Within CAM-B3LYP, CsVAs2O7 (space group C2) (+3% biaxial strain in the (010) plane) is found to have a magnetic moment of 0.18 μB/atom. Within r2SCAN meta-GGA, NbMnGaC (space group P-6m2) (at the lattice parameters of VMnGaC) is found to have a magnetic moment of 0.66 μB/atom. Within rVV10, PuGe (space group Pnma) is found to have a magnetic moment of 2.91 μB/atom. Within vdW-DF2, Hf2VS2Se4 (space group Cm) ((001) in-plane biaxial strain of -1%) is found to have a magnetic moment of 0.12 μB/atom. Fe4Ir2GaSn (space group P-4m2) was studied in HSE06 hybrid DFT, where its magnetic moment equals 1.61 μB/atom. Within LDA (VWN), L12 Fe3Ga (space group Pm-3m) is found to have a magnetic moment of 1.68 μB/atom. Pd4Co3Sn2 (space group C2/m) was studied in DFT (PBEsol), where its magnetic moment equals 0.55 μB/atom. HfVS2Se2 (space group P-3m1) (at the lattice parameters of HfTaS2Se2) was studied in r²SCAN+rVV10, where its magnetic moment equals 0.17 μB/atom. Within DFT (PBEsol), UHg2 (space group P6/mmm) (+2.4% biaxial strain in the (0001) plane) is found to have a magnetic moment of 1.10 μB/atom. Co2Pt2PdNi (space group P4mm) ((001) in-plane biaxial strain of -1.5%) was studied in DFT (PBEsol), where its magnetic moment equals 0.90 μB/atom. Within HISS, MnFe3Ni12 (space group P4/mmm) is found to have a magnetic moment of 1.47 μB/atom. RuCoCu2Al2 (space group Fmm2) was studied in HSE06 hybrid DFT, where its magnetic moment equals 0.53 μB/atom. MnFe6Co (space group Pmm2) was studied in r2SCAN meta-GGA, where its magnetic moment equals 2.66 μB/atom. TiVCr2N4 (space group Pmm2) (external pressure of 4.5 GPa) was studied in r2SCAN meta-GGA (remark: doubtful), where its magnetic moment equals 0.39 μB/atom. Sr2Cr2O5 (space group Pmmm) was studied in sX-LDA, where its magnetic moment equals 0.67 μB/atom. Within LDA+U, Cs2FeBrF6 (space group I4/mmm) ((110)-layered antiferromagnetic order) is found to have a magnetic moment of 0.00 μB/atom. Within WC, SmSnO (space group P4/nmm) is found to have a magnetic moment of 1.76 μB/atom. Within HSE06 hybrid DFT, Heusler ScCo2Sn is found to have a magnetic moment of 0.58 μB/atom. As measured, it has a saturation moment per atom of 0.255 μB (at 4.2 or 5 K). Ba2LaRuO6 (space group P-1) was studied in optB88-vdW, where its magnetic moment equals 0.30 μB/atom. MnFe2Al (space group P4/mmm) (at the lattice parameters of MnFe2Ga) was studied in HISS, where its magnetic moment equals 2.38 μB/atom. As measured, unstrained MnFe2Al (Fm-3m) has a saturation moment per atom of 0.395 μB (magnetization). Ta3Nb4Fe (space group P4/mmm) ((001)-layered antiferromagnetic order) was studied in r2SCAN meta-GGA, where its magnetic moment equals 0.00 μB/atom. Within LAK, FeAg3F7 (space group Cmmm) (+3.6% [100]/[001] shear strain) is found to have a magnetic moment of 0.36 μB/atom. MnFeCo2Ge2 (space group Pmc21) was studied in r2SCAN meta-GGA, where its magnetic moment equals 1.14 μB/atom. Within optPBE-vdW, Pd2Co3In3 (space group P-62m) is found to have a magnetic moment of 0.52 μB/atom. Within DFT-LDA, CoNi2Hg (space group P4/mmm) (at the lattice parameters of CoNi2Zn) is found to have a magnetic moment of 0.59 μB/atom. Within OFR2, Ir5CoAl4 (space group P4/mmm) is found to have a magnetic moment of 0.27 μB/atom. NbCo2Ir (space group Fm-3m) (at the lattice parameters of NbCo2Al) was studied in AM05+SOC, where its magnetic moment equals 0.46 μB/atom. Sc5Co4Si (space group P4/mmm) was studied in DFT (PBEsol), where its magnetic moment equals 0.14 μB/atom. USiS (space group P4/nmm) was studied in DFT-LDA, where its magnetic moment equals 0.48 μB/atom. Within mBEEF, Mn5Fe2Ni7 (space group P4/mmm) is found to have a magnetic moment of 2.25 μB/atom. Zr2FeAl3 (space group P63/mmc) was studied in optB86b-vdW (remark: not the ground state; doubtful), where its magnetic moment equals 0.10 μB/atom. Within DFT (PBEsol), EuMg2AgSi (space group I4mm) is found to have a magnetic moment of 1.38 μB/atom.